{"compound": "tetragonal Fe₃PtCo₄", "space_group": "P4/mmm", "method": "PET-OMat-S (machine-learned potential)", "shear modulus (Hill average) [GPa]": 69.87, "Young's modulus (Hill average) [GPa]": 186.7, "Poisson's ratio (Hill average)": 0.336, "longitudinal speed of sound in a polycrystal [km/s]": 5.228, "transverse speed of sound in a polycrystal [km/s]": 2.596, "elastic Debye temperature [K]": 379.1}
{"compound": "Sr2AgO2Cl", "space_group": "R-3m", "method": "PBEsol", "static dielectric constant": 8}
{"compound": "orthorhombic Ir₃CuZn₄", "space_group": "Cmmm", "method": "r²SCAN", "volume [Å³ per atom]": 13}
{"compound": "2H-LiTaS₂", "space_group": "P6₃/mmc", "method": "PBEsol", "hole mass (harmonic mean over directions) [m_e]": 0.612}
{"compound": "orthorhombic BaYCuTe₂Se", "space_group": "Cmc2₁", "method": "r²SCAN", "formation energy [eV per atom]": -1.6}
{"compound": "rhombohedral CaPt₄In₂Sn", "space_group": "R3̄m", "method": "PBEsol", "formation energy [eV per atom]": -0.5}
{"compound": "rhombohedral Ni₂Se₃", "space_group": "R3̄", "method": "PBEsol", "formation energy [eV per atom]": -0.3}
{"compound": "Pb3SnTi2O9", "space_group": "P4/mmm", "system": "at 1.5 GPa", "method": "SCAN", "calculated smallest direct gap [eV]": 2.169}
{"compound": "orthorhombic AgCu₄Mg₃Zn", "space_group": "Fmm2", "method": "HSE06", "calculated band gap [eV]": 0.0}
{"compound": "orthorhombic VPd₅", "space_group": "Cmmm", "method": "PBEsol", "density of states within about 0.2 eV of the Fermi level [states/eV per atom]": 1.036, "spin polarisation near the Fermi level [%]": 25.70, "largest spin moment on one atom [μB]": 0.554}
{"compound": "orthorhombic BaGa₆", "space_group": "Cmcm", "method": "r²SCAN", "density [g/cm³]": 6.000, "mean distance to the nearest neighbour [Å]": 2.710, "lattice constant a [Å]": 4.429, "lattice constant b [Å]": 11.55, "lattice constant c [Å]": 12.02, "mean distance from the Ga site to its 4 nearest neighbours [Å]": 2.628}
{"compound": "trigonal ordered Hf₀.₅Ti₂.₅C₂", "space_group": "P3m1", "method": "PET-OMat-S (machine-learned potential)", "remark": "without LO-TO splitting", "highest zone-center phonon frequency [cm⁻¹]": 641}
{"compound": "trigonal Ca₃OTe₂", "space_group": "P3̄m1", "method": "rSCAN", "calculated band gap [eV]": 1.4}
{"compound": "monoclinic ordered Hg₀.₆Zn₀.₄Te", "space_group": "Cm", "method": "M06-HF", "calculated smallest direct gap [eV]": 5.467}
{"compound": "YSc2In2N5", "space_group": "R3m", "system": "+1% uniaxial strain along [0001]", "method": "MACE-MPA-0 (machine-learned potential)", "energy relative to the unstrained cell [meV/atom]": 1.238, "uniaxial stress, positive in tension [GPa]": 3.104}
{"compound": "trigonal Hg₅ZnSe₃Te₃", "space_group": "P3m1", "method": "MS1", "remark": "doubtful: it includes the strain energy of another functional's geometry", "formation energy [eV per atom]": -0.3}
{"compound": "orthorhombic FeZrPb", "space_group": "Ima2", "method": "PBEsol", "density [g/cm³]": 10.62, "mean distance to the nearest neighbour [Å]": 2.617, "lattice constant a [Å]": 5.633, "lattice constant b [Å]": 6.146, "lattice constant c [Å]": 6.400, "mean distance from the Zr site to its 15 nearest neighbours [Å]": 3.166}
{"compound": "monoclinic C₁₂H₉NOS₂", "space_group": "P2₁/c", "system": "at 1 GPa", "method": "HSE06+D3(BJ)", "remark": "without LO-TO splitting", "highest zone-center phonon frequency [cm⁻¹]": 3306}
{"compound": "orthorhombic Al₃BAs₃Sb", "space_group": "Amm2", "method": "MACE-MPA-0 (machine-learned potential)", "lowest optical phonon at the zone centre (negative if imaginary) [cm⁻¹]": 64.13}
{"compound": "face-centered cubic Ar", "system": "at 3 GPa", "method": "vdW-DF3-opt1", "mean electron effective mass [electron masses]": 0.47, "lab value": "Ar (solid, Fm-3m) at ambient pressure: electron mass 0.45 m_e (from Wannier series of CH3I impurity, impurity exciton spectra)"}
{"compound": "orthorhombic ordered ScMn₂Si₀.₅Ge₀.₅C", "space_group": "Amm2", "method": "LDA", "density of states within about 0.2 eV of the Fermi level [states/eV per atom]": 0.554, "spin polarisation near the Fermi level [%]": 1.10, "largest spin moment on one atom [μB]": 1.642}
{"compound": "orthorhombic BiMoN₃", "space_group": "Ama2", "system": "uniaxial strain ε = +1% along [100]", "method": "SCAN", "mean electron effective mass [electron masses]": 0.39}
{"compound": "trigonal HfWCN", "space_group": "P3m1", "method": "HSE06", "calculated band gap [eV]": 0.0}
{"compound": "cubic Sr₂FeCrSe₆", "space_group": "Fm3̄m", "system": "at 2 GPa", "method": "LAK", "calculated band gap [eV]": 0.0}
{"compound": "rhombohedral ordered Ge₀.₅Si₀.₅C", "space_group": "R3m", "system": "at 4.5 GPa", "method": "r2SCAN+rVV10", "volume [Å³ per atom]": 11}
{"compound": "tetragonal UPSe", "space_group": "P4/nmm", "method": "HSE06", "remark": "doubtful", "volume [Å³ per atom]": 22, "lab value": "volume 21.30 Å³/atom (diffraction)"}
{"compound": "monoclinic YS₂", "space_group": "C2/m", "method": "HSE06", "volume [Å³ per atom]": 23}
{"compound": "Zn4SnGeO8", "space_group": "C2/m", "method": "HSE06", "calculated smallest direct gap [eV]": 3.023, "median energy of the optical transitions [eV]": 11.51}
{"compound": "trigonal Fe₂Co₇", "space_group": "P3̄1m", "method": "PBEsol", "density [g/cm³]": 9.144, "mean distance to the nearest neighbour [Å]": 2.443, "lattice constant a [Å]": 4.266, "lattice constant c [Å]": 6.039, "mean distance from the Co site to its 12 nearest neighbours [Å]": 2.462}
{"compound": "orthorhombic ordered Mg₀.₅Cd₀.₅Se", "space_group": "Amm2", "system": "+0.5% equibiaxial strain in (100)", "method": "DD-r2SCANH", "calculated smallest direct gap [eV]": 2.892, "median energy of the optical transitions [eV]": 7.167}
{"compound": "tetragonal SmFeSi", "space_group": "P4/nmm", "method": "PBEsol", "net magnetic moment [μB per atom]": 2.0, "lab value": "saturation moment per atom 0.1 μB (PbFCl type)"}
{"compound": "YInN2", "space_group": "C2/m", "method": "PBEsol", "hole mass (harmonic mean over directions) [m_e]": 0.616}